Simulation summary

DFT (r2SCAN) run on Pd2TlSe3 in P-3m1, substitutional Al impurity at the Tl site (Al_Tl), dopant: Al, 16.7% finished: lattice constant a = 7.480 Å, lattice constant c = 5.541 Å, mean distance from the doped site to its 6 nearest neighbours = 2.753 Å, change in volume per atom = -5.568 %
DFT-PBEsol run on Ga2I3 in P21/c finished: lattice constant a = 7.604 Å, lattice constant b = 8.319 Å, lattice constant c = 13.59 Å, density = 4.759 g/cm³, mean distance to the nearest neighbour = 2.694 Å, β of the conventional cell = 122.4 °; vs observed: b = 8.715, c = 13.453 Å (on the paper's own axes)
DFT (r2SCAN) run on Sr3GeO in Imma, substitutional Bi impurity at the Ge site (Bi_Ge), sublattice concentration 1/8 finished: lattice constant a = 7.145 Å, lattice constant b = 10.10 Å, lattice constant c = 7.180 Å, mean distance from the doped site to its 12 nearest neighbours = 3.661 Å, change in volume per atom = 0.672 %
DFT-PBEsol run on Mg2Si in Fm-3m finished: lattice constant a = 6.326 Å; vs observed: a = 6.39 Å (fluorite, X-ray powder diffraction)
DFT (r2SCAN) run on Sc2AsSb in C2/m finished: lattice constant a = 6.915 Å, lattice constant b = 3.990 Å, lattice constant c = 7.016 Å, density = 5.206 g/cm³, mean distance to the nearest neighbour = 2.800 Å, mean distance from As to its 6 nearest neighbours = 2.761 Å
DFT (r2SCAN) run on Ti2NbMo3N6 in R3, substitutional As impurity at the N site (As_N) (site 1 of 2), sublattice concentration 1/24 finished: lattice constant a = 5.025 Å, lattice constant c = 16.97 Å, mean distance from the doped site to its 6 nearest neighbours = 2.378 Å, change in volume per atom = 3.189 %
DFT (r2SCAN) run on YAgPd6O8 in Pm-3, substitutional F impurity at the O site (F_O), sublattice concentration 1/16 finished: lattice constant a = 5.801 Å, mean distance from the doped site to its 3 nearest neighbours = 2.140 Å, change in volume per atom = 1.299 %
DFT (r2SCAN) run on HfZrNb2Sn2 in I4mm, substitutional Sb impurity at the Sn site (Sb_Sn) (next to 4 Hf, 4 Nb and 1 Zr), sublattice concentration 1/10 finished: lattice constant a = 4.051 Å, lattice constant c = 15.39 Å, mean distance from the doped site to its 9 nearest neighbours = 2.916 Å, change in volume per atom = -0.065 %
DFT (r2SCAN) run on PbSn2SSe2 in I4/mmm finished: lattice constant a = 4.242 Å, lattice constant c = 18.00 Å
DFT (r2SCAN) run on Cu2Ga2S3Te in C2, substitutional Hg impurity at the Ga site (Hg_Ga), sublattice concentration 1/8 finished: lattice constant a = 12.30 Å, lattice constant b = 5.492 Å, lattice constant c = 5.510 Å, mean distance from the doped site to its 4 nearest neighbours = 2.588 Å, change in volume per atom = 1.508 %
hybrid DFT (HSE06) run on monoclinic BaCO3, substitutional Ge impurity at the C site (Ge_C), sublattice concentration 1/8 finished: lattice constant a = 4.555 Å, lattice constant b = 5.383 Å, lattice constant c = 7.045 Å, mean distance from the doped site to its 3 nearest neighbours = 1.677 Å, change in volume per atom = 2.489 %
DFT (r2SCAN) run on Hf3ZrS2Se6, atomically thin sheet finished: lattice constant a = 3.755 Å, lattice constant b = 12.98 Å, height between the outermost atoms = 3.221 Å
DFT-PBEsol run on Ba5Pd2Sn in Fmmm, K substituting for Ba (site 3 of 3), 1 in 20 finished: lattice constant a = 12.08 Å, lattice constant b = 12.04 Å, lattice constant c = 15.72 Å, mean distance from the doped site to its 3 nearest neighbours = 3.508 Å, change in volume per atom = -0.298 %
DFT (r2SCAN) run on TiVMo2N4 in P-6m2, substitutional F impurity at the N site (F_N) (next to 3 Mo and 3 V), sublattice concentration 1/16 finished: lattice constant a = 2.824 Å, lattice constant c = 11.16 Å, mean distance from the doped site to its 6 nearest neighbours = 2.259 Å, change in volume per atom = 1.406 %
hybrid DFT (HSE06) run on CdZn5O6 in C2/m finished: lattice constant a = 16.00 Å, lattice constant b = 3.068 Å, lattice constant c = 5.347 Å
DFT (r2SCAN) run on IrCo6Ni5 in Cmmm finished: lattice constant a = 3.558 Å, lattice constant b = 10.31 Å, lattice constant c = 7.229 Å